First-principles data

With hybrid DFT (HSE06), we obtain for tetragonal BiYCa8S4F14 (P4mm) a theoretical minimum direct band gap of 1.08 eV.
With hybrid DFT (HSE06), we obtain for OsAsS (P21) a theoretical minimum direct band gap of 2.35 eV and a theoretical energy gap including spin-orbit interaction of 1.95 eV. In experiments on OsAsS (P21/c), the band gap is 1.3 eV (powder, 300 K, optical).
Calculations on Sc6WO12 (R-3) with hybrid DFT (HSE06) yield a theoretical minimum direct band gap of 4.49 eV and a theoretical energy gap including spin-orbit interaction of 4.39 eV.
Calculations on hexagonal Y2O2Se (P6_3/mmc) with hybrid DFT (HSE06) yield a theoretical minimum direct band gap of 3.22 eV and a theoretical energy gap including spin-orbit interaction of 2.96 eV.
With hybrid DFT (HSE06), we obtain for monoclinic Nb2Mg2O7 (C2/c) a theoretical minimum direct band gap of 4.97 eV, a theoretical energy gap including spin-orbit interaction of 4.92 eV, a calculated density of 4.84 g cm⁻³ and a formation energy with respect to competing phases of 35 meV atom⁻¹.
Calculations on trigonal CaSi10C10 (P3m1) (non-spin-polarized) with hybrid DFT (HSE06) yield a theoretical minimum direct band gap of 2.65 eV and a calculated density of 3.22 g cm⁻³.
With hybrid DFT (HSE06), we obtain for RaTaNbSe4 (Pbcm) a theoretical minimum direct band gap of 1.01 eV, a calculated density of 7.56 g cm⁻³ and a formation energy with respect to competing phases of 10 meV atom⁻¹.
With hybrid DFT (HSE06), we obtain for tetragonal Sn2Cu2Pt8Y5Lu5Sb8 (I-4) a theoretical minimum direct band gap of 0.48 eV.
With hybrid DFT (HSE06), we obtain for orthorhombic GaInAu2Te4 (Pccm) a theoretical minimum direct band gap of 1.24 eV.
With hybrid DFT (HSE06), we obtain for tetragonal RuFeTiSi (P4/nmm) a theoretical minimum direct band gap of 1.24 eV.
Calculations on cubic ordered BSe0.5S0.5 (P2_13) with hybrid DFT (HSE06) yield a theoretical minimum direct band gap of 1.18 eV, a theoretical energy gap including spin-orbit interaction of 0.88 eV, a calculated density of 4.47 g cm⁻³ and a formation energy with respect to competing phases of 826 meV atom⁻¹.
With hybrid DFT (HSE06), we obtain for rhombohedral AsP3 (R3) a theoretical minimum direct band gap of 2.09 eV and a calculated density of 3.42 g cm⁻³.
Calculations on BiScGeTe4 (Pnma) with hybrid DFT (HSE06) yield a theoretical minimum direct band gap of 0.78 eV.
Calculations on monoclinic Li3Nd2B3O9 (P2_1/c) with hybrid DFT (HSE06) (remark: 4f levels left out) yield a theoretical minimum direct band gap of 6.52 eV.
Calculations on monoclinic V6Cd3HgAg2Sr4O24 (C2/c) with hybrid DFT (HSE06) yield a theoretical minimum direct band gap of 3.69 eV.
With hybrid DFT (HSE06), we obtain for Sn2GeTe3 (Pnma) a theoretical minimum direct band gap of 1.02 eV.
With DFT (r2SCAN), we obtain for triclinic TiNiLa2O6 (P-1) a theoretical minimum direct band gap of 1.71 eV and a theoretical energy gap including spin-orbit interaction of 1.70 eV.
With hybrid DFT (HSE06), we obtain for monoclinic GaN5 (Cm) a theoretical minimum direct band gap of 4.91 eV, a theoretical energy gap including spin-orbit interaction of 4.63 eV, a calculated density of 2.28 g cm⁻³ and a formation energy with respect to competing phases of 780 meV atom⁻¹.
Calculations on rhombohedral SnZnRu4Ta2 (R-3m) with hybrid DFT (HSE06) yield a theoretical minimum direct band gap of 0.56 eV, a calculated density of 13.10 g cm⁻³ and a formation energy with respect to competing phases of -137 meV atom⁻¹.
With hybrid DFT (HSE06), we obtain for monoclinic AlY2TeSeBr3Cl2 (C2) a theoretical minimum direct band gap of 3.64 eV.
Calculations on orthorhombic Sb2S5 (P2_12_12) with hybrid DFT (HSE06) yield a theoretical minimum direct band gap of 2.57 eV.
With hybrid DFT (HSE06), we obtain for monoclinic RuP4 (C2/c) a theoretical minimum direct band gap of 1.60 eV. When RuP4 (r, CdP4 type, P21/c) is measured, the band gap is 0.38 eV (powder, 300 to 500 K, thermal gap, twice the resistivity activation energy, resistivity vs temperature).
With hybrid DFT (HSE06), we obtain for monoclinic Nb2Be2O7 (C2) a theoretical minimum direct band gap of 4.45 eV, a theoretical energy gap including spin-orbit interaction of 4.32 eV, a calculated density of 4.44 g cm⁻³ and a formation energy with respect to competing phases of 166 meV atom⁻¹.
With hybrid DFT (HSE06), we obtain for cubic NbBa2TlO6 (Fm-3m) a theoretical minimum direct band gap of 4.08 eV, a calculated density of 7.49 g cm⁻³ and a formation energy with respect to competing phases of -23 meV atom⁻¹.
With hybrid DFT (HSE06), we obtain for tetragonal VCuLi2S4 (I-42m) a theoretical minimum direct band gap of 1.86 eV.
With hybrid DFT (HSE06), we obtain for hexagonal CuSm3GeS7 (P6_3) (remark: 4f levels left out) a theoretical minimum direct band gap of 2.89 eV.
Calculations on monoclinic Sr2SiO4 (P2_1/c) with hybrid DFT (HSE06) yield a theoretical minimum direct band gap of 6.25 eV.
With r2SCAN+rVV10, we obtain for orthorhombic AlAgCs2Sb2 (Ibam) a theoretical minimum direct band gap of 0.42 eV.
With hybrid DFT (HSE06), we obtain for SnGe4Si2 (P-1) a theoretical minimum direct band gap of 1.02 eV.
With hybrid DFT (HSE06), we obtain for cubic Sn12Ga4K4Ge7 (P-43n) a theoretical minimum direct band gap of 1.15 eV.
With hybrid DFT (HSE06), we obtain for hexagonal BaGaBO3F2 (P6_3/m) a theoretical minimum direct band gap of 7.65 eV.
Calculations on K2BaS2 (P-3m1) with hybrid DFT (HSE06) yield a theoretical minimum direct band gap of 3.76 eV, a calculated density of 2.83 g cm⁻³ and a formation energy with respect to competing phases of 52 meV atom⁻¹.